BeSr₂N₂ (I4/mmm)
functional: LDA
remark: doubtful
mean electronic relative permittivity: 5.729
long-wavelength refractive index (mean over directions): 2.394

In₂Y₂Se₅S (Cm), -4.5% uniaxial strain along [001]
functional: r²SCAN+D3(BJ)-ATM
calculated smallest direct gap: 0.766 eV

chalcopyrite CuGaS2 (I-42d)
functional: r²SCAN+SOC
volume: 18.6 Å³ per atom
expt.: volume = 18.72 Å³/atom (diffraction)

Cs2HfBrI5 (I4mm)
functional: r²SCAN
remark: doubtful
hole mass (harmonic mean over directions): 0.868 m_e

Hf4CoZn (P4/mmm)
functional: PBEsol
density of states within about 0.4 eV of the Fermi level: 0.744 states/eV per atom
highest zone-centre vibration of the computed cell: 175.6 cm⁻¹

A15 IrV₃
functional: LDA
volume: 13.0 Å³ per atom
expt.: volume = 13.70 Å³/atom (diffraction)

Al4PAs2Sb (R3m)
functional: LDA
formation energy: -0.40 eV per atom

Ga₄InAgS₄Se₄ (P4̄2m)
functional: r²SCAN
formation energy: -0.69 eV per atom

Sn2OBr2 (C2/m)
functional: rVV10
mean electron effective mass: 0.48 electron masses

Ge₄SSeTe₂ (R3m)
functional: vdW-DF-cx
remark: doubtful: it includes the strain energy of another functional's geometry
formation energy: -0.17 eV per atom

W₃Te₄S₂ (P1)
functional: HSE06
remark: doubtful
mean electron effective mass: 0.71 electron masses

Cu₂ScInO₂Te₂ (P4mm)
functional: PET-OMat-S (machine-learned potential)
volume: 18.5 Å³ per atom

Na2LiInBr2Cl4 (P1), -1.6% uniaxial strain along [100]
functional: PET-OMat-S (machine-learned potential)
energy relative to the unstrained cell: 0.616 meV/atom
uniaxial stress, positive in tension: -0.444 GPa

GaInSSe (Cm)
functional: r²SCAN-L
remark: doubtful: it includes the strain energy of another functional's geometry
formation energy: -0.62 eV per atom

SnZnCaBa (F4̄3m)
functional: r²SCAN+rVV10
volume: 31.3 Å³ per atom

TiNH (F4̄3m)
functional: B1WC
volume: 8.2 Å³ per atom

ordered Ge₀.₇Si₀.₃ (R3m)
functional: r²SCAN
lattice constant a: 3.959 Å
lattice constant c: 48.44 Å
density: 4.491 g/cm³
mean distance to the nearest neighbour: 2.407 Å
shortest distance from Ge to its first shell of neighbours: 2.404 Å
longest distance from Ge to its first shell of neighbours: 2.458 Å

Cd₃BeSeTe₃ (P3m1)
functional: PBEsol
hole mass (harmonic mean over directions): 0.222 m_e
shear modulus (Hill average): 16.43 GPa
Young's modulus (Hill average): 44.07 GPa
elastic constant C11: 65.21 GPa
elastic constant C12: 34.44 GPa

PtVTi₂ (P4/mmm), on the lattice of Hf2VPt
functional: PBEsol
density of states within about 0.2 eV of the Fermi level: 1.181 states/eV per atom
mean Fermi velocity: 3.025 10⁵ m/s
Drude plasma energy (mean over directions): 4.695 eV
Drude plasma energy (in the basal plane): 5.127 eV
Drude plasma energy (along c): 3.683 eV
resistivity times mean free path, ρλ (mean over directions): 8.618 10⁻¹⁶ Ω m²

ScLaS₂ (R3̄m)
functional: HISS
density of states within about 0.2 eV of the Fermi level: 0.312 states/eV per atom
mean Fermi velocity: 6.884 10⁵ m/s

TbRu2B2 (I4/mmm)
functional: r²SCAN
remark: without LO-TO splitting
highest zone-center phonon frequency: 579 cm⁻¹

NaH3N3C3O3Cl (R3m), -0.75% biaxial strain in the (0001) plane
functional: PET-OMat-S (machine-learned potential)
energy relative to the unstrained cell: 0.289 meV/atom
mean in-plane stress, positive in tension: -0.431 GPa

Au₄Lu (I4/mmm), on the lattice of LaAu4
functional: vdW-DF-cx
density of states within about 0.2 eV of the Fermi level: 0.408 states/eV per atom

AlGa2P3Ge3S3 (P31m)
functional: HSE06+D3(BJ)
bulk modulus: 43 GPa

KHCl₂ (I4/mcm)
functional: HSE06
calculated smallest direct gap: 6.944 eV

ordered GeS₀.₅Se₁.₅ (C2)
functional: r²SCAN
formation energy: -0.34 eV per atom

In₂Ba₂O₅ (C2/m)
functional: HSE06
calculated band gap: 3.17 eV
expt.: In2Ba2O5 (Ima2): optical gap = 2.94 eV (at an unstated temperature, by diffuse reflectance spectroscopy, on a polycrystal)

Zn₂MgS₃ (Cmc2₁)
functional: r²SCAN
volume: 20.6 Å³ per atom

Mo₂InKO₈ (P3̄m1)
functional: TASK
remark: doubtful
hole mass (harmonic mean over directions): 3.101 m_e

ScLaC (Pmmn)
functional: SG4
volume: 22.3 Å³ per atom

HgZn3SeTe3 (Pmm2)
functional: Stillinger-Weber (force field)
volume: 28.1 Å³ per atom

PdZrGe (F4̄3m), on the lattice of TiPdGe
functional: LDA
calculated smallest direct gap: 1.245 eV